DFT results

With r2SCAN, we obtain for HfTa3C4 (Pm-3m) (remark: without LO-TO splitting) a highest phonon wavenumber at q = 0 (without LO–TO splitting) of 659 1/cm.
Calculations on cubic PbCsBr₃ (Pm3̄m, no. 221) (uniaxially strained by -2.4% along [111]) with r2SCAN (remark: without LO-TO splitting) yield a highest phonon wavenumber at q = 0 (without LO–TO splitting) of 89 1/cm.
Calculations on Ni₂PAs (P6̄m2, no. 187) (+1% (0001) biaxial strain) with PET-OMAD-S (machine-learned potential) (remark: without LO-TO splitting) yield a highest phonon wavenumber at q = 0 (without LO–TO splitting) of 333 1/cm.
Calculations on zinc-blende GaAs (F-43m) with PW91 (remark: without LO-TO splitting) yield a highest phonon wavenumber at q = 0 (without LO–TO splitting) of 252 1/cm. In experiments on it, the highest zone-centre phonon is 268.2 cm⁻¹ (far-infrared ellipsometry).
Calculations on zinc blende AlAs (F4̄3m, no. 216) with WC (remark: without LO-TO splitting) yield a highest phonon wavenumber at q = 0 (without LO–TO splitting) of 354 1/cm. Measurements on it find a highest zone-centre phonon of 363 cm⁻¹ (zinc blende, Raman).
With r2SCAN+D3(BJ), we obtain for trigonal Se (+1% (0001) biaxial strain) (remark: without LO-TO splitting) a highest phonon wavenumber at q = 0 (without LO–TO splitting) of 238 1/cm. When unstrained Se (chain-structured selenium, P3121) is measured, the highest zone-centre phonon is 236 cm⁻¹ (powder, Raman spectroscopy).
Calculations on zinc-blende ZnS (F-43m) (+0.8% uniaxial strain along [001]) with PET-OMAD-S (machine-learned potential) (remark: without LO-TO splitting) yield a highest phonon wavenumber at q = 0 (without LO–TO splitting) of 278 1/cm. In the lab, unstrained ZnS (F-43m) shows a highest zone-centre phonon of 276.9 cm⁻¹ (inelastic neutron scattering at room temperature).
Calculations on NbWAl6 (Cmmm) with MACE-MPA-0 (machine-learned potential) (remark: without LO-TO splitting) yield a highest phonon wavenumber at q = 0 (without LO–TO splitting) of 368 1/cm.